DFT results

compound	space group	case	method	remark	result	measured
sphalerite-type CdTe	-	+1% isotropic strain within the (110) plane	B3LYP	-	theoretical band gap Eg 1.8 eV	unstrained CdTe (cubic, F-43m): band gap = 1.44 eV (direct)
Zn2SrSb2	P-3m1	under uniaxial strain of -1.5% in the [11-20] direction	GGA-PBEsol	-	volume per atom 26 Å³/atom	unstrained Zn2SrSb2 (P-3m1): volume = 27.06 Å³/atom (diffraction)
cubic PbRbI3	-	-	WC	-	average electron effective mass 0.15 m₀	-
TlSr	Pm-3m	+2.4% isotropic strain within the (001) plane	GGA-PBE	-	volume per atom 36 Å³/atom	unstrained TlSr (Pm-3m): volume = 32.58 Å³/atom (diffraction)
Cd4Mg2S3Se3	P3m1	-	r2SCAN meta-GGA	-	theoretical minimum direct energy gap 1.511 eV	-
Co2Au3In3	P3m1	+3% uniaxial strain along [0001]	DFT-LDA	-	magnetic moment 0.3 Bohr magnetons per atom	-
PbLi2O2	P2_12_12_1	-	MACE-MPA-0 (machine-learned potential)	without LO-TO splitting	highest phonon wavenumber at q = 0 (without LO–TO splitting) 576 cm⁻¹	-
ordered Mg0.75Zn0.25O	Pm-3m	-	GGA-PBEsol	-	total energy with respect to the P4/mmm structure -2.51 meV per atom	-
WS2	-	ultrathin sheet	PET-OMat-S (machine-learned potential)	-	wavenumber of the lowest-lying optical phonon at the Brillouin zone centre (negative if imaginary) 286.5 cm⁻¹	-
Ge2Bi2SeTe4	Cm	+3% isotropic strain within the (001) plane	GGA-PBEsol	-	volume per atom 32 Å³/atom	-
SnTiNi4O8	F-43m	-	PBEsol+U	not the ground state	largest local magnetic moment (spin contribution) 1.667 μ_B	-
Ca2NBr	R-3m	+2.25% (0001) biaxial strain, out-of-plane dimension fixed	SevenNet-0 (machine-learned potential)	-	strain energy 8.846 meV per atom; mean biaxial stress (tension positive) 2.846 GPa	-